DFT results

We ran PBEsol on NbW2Al6 in C222 and found that its R(589 nm) is 49.29 %, its index of refraction n for 589 nm light is 2.301, its extinction coefficient κ (λ = 589 nm) is 2.694, its index of refraction n for 193 nm light is 1.805 and its extinction coefficient κ (λ = 193 nm) is 3.262.
We ran AM05 on In2VAsO8 in I-4, no. 82 and found that its volume per atom is 11 Å³ per atom.
When CsTlAg2Br4 in I222, no. 23 is calculated with SOGGA, the hole eff. mass (directional harmonic avg.) is 0.702 m₀.
We ran vdW-DF-C09 on La2C2N4ClF in Pm (remark: doubtful: it includes the strain energy of another functional's geometry) and found that its ΔHf is -1.7 eV/atom.
We ran optPBE-vdW on RuGe in C2/m (+2% uniaxial strain along [001]) and found that its density of electronic states g(E) within roughly 0.2 eV on either side of the Fermi level is 0.771 states/eV per atom.
We ran HSE06+D3 on carbon dioxide in Pnma, no. 62 (remark: without LO-TO splitting) and found that its highest phonon wavenumber at q = 0 (without LO–TO splitting) is 2479 cm⁻¹. In experiments on CO2 (alpha-CO2 (cubic), Pa-3), the highest zone-centre phonon is 2344 cm⁻¹ (film, 65 K, infrared transmission spectroscopy).
When Ba2NiO3F in P4/nmm, no. 129 is calculated with HSE06 (remark: without LO-TO splitting), the highest phonon wavenumber at q = 0 (without LO–TO splitting) is 510 cm⁻¹.
We ran LAK on Cu3Sn2Sb in P4/mmm (remark: doubtful: it includes the strain energy of another functional's geometry) and found that its ΔHf is 0.4 eV/atom.
When Sm4SbSe3 in I4/mmm, no. 139 is calculated with HSE06 (remark: doubtful: the cells may be in different spin or electronic states, so their differences needn't come from the stated change), the density of electronic states g(E) within roughly 0.2 eV on either side of the Fermi level is 1.289 states/eV per atom, the spin polarisation of the electronic states near the Fermi level is 93.19 % and the maximum spin magnetic moment on a single atom is 5.742 μ_B.
When Ni2Cu3 in Immm, no. 71 ((100) in-plane biaxial strain of +2%, no out-of-plane cell relaxation) is calculated with AM05 (remark: doubtful), the spin polarisation of the electronic states near the Fermi level is -27.75 %.
We ran GAM on Sr3Mo2Se7 in I4/mmm, no. 139 and found that its volume per atom is 28 Å³ per atom.
When In2Si4O11 in P-1, no. 2 is calculated with MACE-MPA-0+D3(BJ) (machine-learned potential) (remark: without LO-TO splitting), the highest phonon wavenumber at q = 0 (without LO–TO splitting) is 1010 cm⁻¹.
We ran r2SCAN+rVV10 on CdGeIn2O5 in P3m1, no. 156 (using the CdGeGa2O5 cell parameters) and found that its electron band mass is 0.23 m₀.
When C14H16Ag2N6O8 in P-1, no. 2 (P = 2 GPa) is calculated with rVV10, the lowest optical-branch frequency at the BZ center (negative for an imaginary mode) is 43.75 cm⁻¹.
We ran TASK on Hf2ZrTiO8 in C2/m, no. 12 and found that its calculated minimum direct energy gap is 3.470 eV.
When V5Pd in C2/m, no. 12 (under biaxial strain of -1.5% in the (001) plane) is calculated with HSE06, the density of electronic states g(E) within roughly 0.2 eV on either side of the Fermi level is 0.533 states/eV per atom, the energy relative to the unstrained structure is 5.908 meV/atom and the average in-plane stress (tensile positive) is -5.153 GPa.